| Crystal | Symmetry | System | Functional | Remark | Result | measured |
|---|---|---|---|---|---|---|
| RaHg2P2 (radium mercury phosphide) | P-3m1 | - | r²SCAN | - | average DOS within approximately ±0.2 eV of the Fermi level 0.061 states/eV per atom | - |
| Mg7FeO8 (magnesium iron oxide) | P4/mmm | - | GGA-PBEsol | - | average DOS within approximately ±0.4 eV of the Fermi level 0.184 states/eV per atom; spin polarization near EF -87.13 %; max. atomic spin moment ms 3.493 μB | - |
| CsSnSb (cesium tin antimonide) | P63mc | - | vdW-DF-C09 | - | E_f -0.5 eV per atom | - |
| MgIn2P2 (magnesium indium phosphide) | P63/mmc | - | r²SCAN | - | E_f -0.4 eV per atom | - |
| PbGeS2 | P4/mmm | - | GGA-PBEsol | - | E_f -0.3 eV per atom | - |
| Ag3Al5 intermetallic | Pmmm | - | GGA-PBEsol | without LO-TO splitting | top zone-centre optical mode 280 1/cm | - |
| ScAl6GaN8 | P3m1 | +2.4% uniaxial strain along [0001] | HSE06+BSE | - | lowest direct exciton binding energy 0.605 eV; EX (lowest bright state) 3.626 eV; reflectance (589 nm) 14.97 %; 589 nm refractive index 2.262 | - |
| NbSe2 | Pa-3 | - | rVV10 | - | transverse acoustic velocity vT in polycrystalline form 2.185 km s⁻¹; Debye temperature ΘD from the average sound velocity 259.1 K | NbSe2 (layered hexagonal, P63/mmc): Debye temperature = 224 K (single crystal, calorimetric, specific heat) |
| KAlSe2O8 | P-3m1 | at a pressure of 8 GPa | r²SCAN | doubtful | hole effective mass (harmonic mean over directions) 2.661 m_0 | - |
| Zr4Ir4Si3Ge | Pm | - | HSE | - | theoretical band gap Eg 0.0 eV | - |
| stishovite (SiO2) | - | - | vdW-DF2 | - | E_f -2.7 eV per atom | formation enthalpy = -874.4 kJ/mol (stishovite, 298 K) |
| TiNbV2N4 (titanium niobium vanadium nitride) | P4/mmm | - | GGA-PBEsol | - | mean atomic volume 9 Å³/atom | - |
| TiSnPtS6 (titanium tin platinum sulfide) | P-31c | - | SCAN | doubtful: it includes the strain energy of another functional's geometry | E_f -0.8 eV per atom | - |
| TaMoCo5Cu intermetallic | P4/mmm | - | r2SCAN+rVV10 | - | net magnetic moment μ 0.1 μB per atom | - |
| Co4Pd3Pt2 | C2/m | - | PET-OMat-S (machine-learned potential) | - | lowest optical phonon frequency at Γ (imaginary shown as negative) 97.49 1/cm | - |
| Ti2Cr6C4AsP3 | Cm | with the lattice vectors of Ti2V6C4AsP3 | r²SCAN | doubtful | theoretical band gap Eg 0.0 eV | - |
| Ga2B3N3P2 | I-4m2 | at a pressure of 3 GPa | GGA-PBEsol | - | volumetric strain -1.600 % | - |
| ZrNb2Ti3Ge2Si | Amm2 | - | optB86b-vdW | - | average DOS within approximately ±0.2 eV of the Fermi level 0.370 states/eV per atom | - |
| MgCd2ZnTe4 (magnesium cadmium zinc telluride) | P-42m | - | r²SCAN | without LO-TO splitting | top zone-centre optical mode 255 1/cm | - |
| TlYbO2 (thallium ytterbium oxide) | R-3m | - | MACE-MPA-0 (machine-learned potential) | doubtful: it relaxed to a cell whose proportions differ from the given one's by over 8% | C44 25.35 GPa; isotropic Poisson ratio (VRH) 0.355; longitudinal sound velocity vl (polycrystalline) 3.511 km s⁻¹; transverse acoustic velocity vT in polycrystalline form 1.662 km s⁻¹; Debye temperature ΘD from the average sound velocity 226.3 K | - |
| Li2MgI4 | Imma | - | optB86b-vdW | doubtful: it includes the strain energy of another functional's geometry | total-energy difference E − E(ordered Cmmm) 51.04 meV atom⁻¹ | - |
| SrLa2SnO6 (strontium lanthanum tin oxide) | R-3 | - | evGW0@r2SCAN | - | theoretical band gap Eg 5.9 eV | - |
| TlSbSe | Cm | - | DFT-LDA | doubtful: it includes the strain energy of another functional's geometry | E_f -0.1 eV per atom | - |
| HfTiNi2Ge4 | P4mm | - | GGA-PBEsol | - | C33 198.1 GPa; C44 94.09 GPa; isotropic Poisson ratio (VRH) 0.268; longitudinal sound velocity vl (polycrystalline) 5.168 km s⁻¹; transverse acoustic velocity vT in polycrystalline form 2.909 km s⁻¹; Debye temperature ΘD from the average sound velocity 392.1 K | - |
| Tl2HgSnS4 (thallium mercury tin sulfide) | C2 | - | r²SCAN | doubtful | electron band mass 0.43 m_0 | - |
| GdHgGa intermetallic | P63/mmc | - | GGA-PBEsol | - | net magnetic moment μ 2.5 μB per atom | - |
| VMnCoPd | Pmmm | on the lattice of VMnCoNi | DFT-LDA | - | net magnetic moment μ 0.2 μB per atom | - |
| ZrRh4Ga3 | R-3m | +1% biaxial strain in the (0001) plane | r²SCAN | - | strain perpendicular to the (0001) plane -0.935 % | - |
| NaAs3O4I2 | Amm2 | at 4 GPa | PBEsol+D3(BJ) | - | electron band mass 0.26 m_0 | - |
| Y2S3 (yttrium sulfide) | P21/m | - | GGA-PBEsol | - | mean bond length between the Y site and its 6 nearest neighbours 2.741 Å | - |
| SnC (tin carbide) | P3m1 | - | r2SCAN+D3(BJ) | - | mean atomic volume 16 Å³/atom | - |
| CsSn4Bi3 intermetallic | P4/mmm | - | PET-OMat-S (machine-learned potential) | - | E_f 0.0 eV per atom | - |